Simulation summary

[r2SCAN] ZnNaCO3F (P-6m2, #187), 4 GPa: calculated smallest direct gap = 3.059 eV
[HSE06@PBE] paraelectric NbLiO3, biaxially strained by +1% in the (0001) plane: calculated smallest direct gap = 4.489 eV [observed: unstrained NbLiO3 (R3c): smallest direct gap 4.12 eV (optical absorption)]